Simulation summary

With r2SCAN+U, we obtain for Ra3MnTa2O9 [P-3m1] a largest sphere-integrated spin magnetisation of 4.30 Bohr magnetons.

With r2SCAN, we obtain for MgNi2In [P63/mmc, No. 194] a L* of 74, a CIELAB red-green coordinate a* of 8, a CIE b* of 1 and a C* (CIELAB color) of 8.

With r2SCAN+U, we obtain for SrNiF5 [C2/c] a magnitude of CQ(Ni) of 36.6 MHz and a Ni NQR frequency ν_NQR (highest line) of 19.1 MHz.

Calculations on Cs2Sr2NpS6 [C2/m] with r2SCAN+rVV10 yield a ⟨q_Bader⟩(Cs) of 0.82 e, a ⟨q_Bader⟩(Sr) of 1.52 e, a ⟨q_Bader⟩(Np) of 2.04 e and a ⟨q_Bader⟩(S) of -1.12 e.

Calculations on PmTiSbO6 [P-31c] with r2SCAN yield an E_form of -2.82 eV/atom.

Calculations on CoInNbS3 [P21/m, No. 11] with r2SCAN yield an elastic constant C46 of 7.6 GPa.

With r2SCAN, we obtain for MnPt5 [P4/mmm, No. 123] a 3d-projected electron count per Mn site in the occupied bands of 5.5, an occupied Mn 3d band center relative to the Fermi level of -3.16 eV, a 5d-projected electron count per Pt site in the occupied bands of 9.0 and an occupied Pt 5d band center relative to the Fermi level of -3.37 eV.

With r2SCAN, we obtain for LaFeNi3Cu [P-6m2, No. 187] an imaginary part of the interband dielectric function at 0.5 eV of 43, an imaginary part of the interband dielectric function at 0.75 eV of 51, an imaginary part of the interband dielectric function at 1 eV of 42, an imaginary part of the interband dielectric function at 1.25 eV of 39, an imaginary part of the interband dielectric function at 1.5 eV of 33 and an imaginary part of the interband dielectric function at 2 eV of 23.

With r2SCAN+U, we obtain for CaNiPt3O8 [R-3m, No. 166] a CBM effective mass of 2.00 m₀.

With r2SCAN, we obtain for Ag2ZnAuF6 [P-1] a ⟨q_Bader⟩(Ag) of 0.78 e, a ⟨q_Bader⟩(Zn) of 1.52 e, a ⟨q_Bader⟩(Au) of 1.10 e and a ⟨q_Bader⟩(F) of -0.70 e.

With r2SCAN, we obtain for Ca2CuZn3Al4 [P-4m2, No. 115] an E_form of -0.28 eV/atom.

Calculations on Co2MnSi [P4/mmm, No. 123] with r2SCAN yield an average volume per atom of 10.9 Å^3/atom. In the lab, Co2MnSi (Fm-3m) shows a volume of 11.09 Å³/atom (diffraction).